Simulation summary

formula; space group; case; functional; remark; result; experimental value
BaLi2SiTe3Se; #8; -; SevenNet-l3i5 (machine-learned potential); -; atomic volume 30.6 Å3/atom; -
CsKNaLuF6; I-4; -; PBEsol; -; average electron effective mass 0.50 mₑ; -
BaCuZnIn; #160; -; SevenNet-0 (machine-learned potential); -; min. optical phonon freq. at Γ (imag. as negative) 48.27 cm^-1; -
Hf2WNi; P4/mmm; -; r2SCAN; -; min. optical phonon freq. at Γ (imag. as negative) 89.00 cm^-1; -
rocksalt TaC; #225; -; r2SCAN; -; atomic volume 11.1 Å3/atom; volume 11.04 Å³/atom (diffraction)
Mg4SiGe; #166; -; PBEsol; -; bulk modulus K 55 GPa; -
ZnMoO4; I41/a; at 8 GPa; TM; -; calculated Eg 1.49 eV; ZnMoO4 (P2/c): optical gap 3.17 eV (at an unstated temperature, by optical absorption, on a powder of microcrystals)
Cu3Sc3SeS5; #157; -; r2SCAN; doubtful; average electron effective mass 1.28 mₑ; -
Pb2SnSTeSe; C2; -; HSE12; doubtful: the cell and its end members may not have kept one structure; energy of mixing ΔE_mix (reference states: Pb2SnSSe2 and Pb2SnSTe2, both in space group Imm2) 13.10 meV per atom; -
AuZn2Al6; #189; -; HSE06; -; atomic volume 16.7 Å3/atom; -
Zn4SSe3; #121; +2% axial strain in the [001] direction; HSE06; -; calculated Eg (direct) 2.555 eV; -
CsNaMgSe2; #119; -; r2SCAN; -; calculated Eg (direct) 2.921 eV; -
AgCuMgSnTe4; #82; -1% axial strain in the [001] direction; HSE06; -; "calculated Eg (direct) 0.916 eV; E_strain 0.282 meV per atom; uniaxial stress (tension positive) -0.271 GPa"; -
InAlO3; #160; +1.5% axial strain in the [11-20] direction; HSE06; -; calculated Eg 3.84 eV; -
In2Al2P3Sb; #160; -; PBEsol; -; average electron effective mass 0.09 mₑ; -
Cu2MgGeTe4; I-4; -; HSE06; -; atomic volume 28.7 Å3/atom; -
Cd2Hg2ZnTe5; R3m; -; PET-OMat-S (machine-learned potential); -; ΔHf -0.33 eV atom⁻¹; -
Mo2IrSi3; #123; -; PBEsol; -; atomic volume 13.4 Å3/atom; -
Hf2TiGeC4; P3m1; -; PBEsol; without LO-TO splitting; top zone-centre optical mode 745 cm^-1; -
PbMg3SeTe3; #25; -; PBEsol; -; average electron effective mass 0.46 mₑ; -
Cs2RuO2Cl4; #139; -; r2SCAN; without LO-TO splitting; top zone-centre optical mode 908 cm^-1; -
CsNaMg2P2; P4mm; -; PET-OMat-S (machine-learned potential); -; "min. optical phonon freq. at Γ (imag. as negative) 59.04 cm^-1; mean phonon thermal conductivity κph at a temperature of 300 K 1.300 W/m-K; κL perpendicular to c at 300 K 1.741 W/m-K; c-axis lattice thermal conductivity at 300 K 0.419 W/m-K; average lattice thermal conductivity of the isotopically pure crystal at 300 K 1.308 W/m-K"; -
HfSeH2; #160; -2.25% (0001) biaxial strain; PBEsol; -; min. optical phonon freq. at Γ (imag. as negative) 176.5 cm^-1; -
LaAgOS; #129; -; PBE0; -; calculated Eg (direct) 3.116 eV; -
CaMgTe2; #166; -; r2SCAN; -; directionally averaged hole effective mass (harmonic mean) 0.368 mₑ; -
Rh3P2; #115; -; PBEsol; -; ρ × λ parallel to the c axis 13.55 10⁻¹⁶ Ω m²; -
ZrGeO4; Cmmm; -0.75% biaxial strain in the (010) plane; HSE06; -; calculated Eg 3.17 eV; -
gamma-P3N5; -; -1% axial strain in the [100] direction; PET-MAD-S 1.6 (machine-learned potential); -; "E_strain 2.469 meV per atom; uniaxial stress (tension positive) -8.527 GPa"; -
Ba2NaIn; #225; -; LDA; -; atomic volume 37.3 Å3/atom; -
CaTi2Ir2; #139; under an applied pressure of 5 GPa; SevenNet-l3i5 (machine-learned potential); without LO-TO splitting; top zone-centre optical mode 258 cm^-1; -
RuPt3; #139; -; PBEsol+DMFT; -; "maximum dynamically screened moment of a d shell in the paramagnetic state 0.342 Bohr magnetons; largest instantaneous d-shell magnetic moment 1.632 Bohr magnetons; quasiparticle mass enhancement 1/Z 1.154"; -
Nb3Rh; #225; -; HSE06; -; "mean density of states in a window of roughly ±0.2 eV centred on EF 0.501 states/eV per atom; ⟨vF⟩ 4.030 10⁵ m/s"; -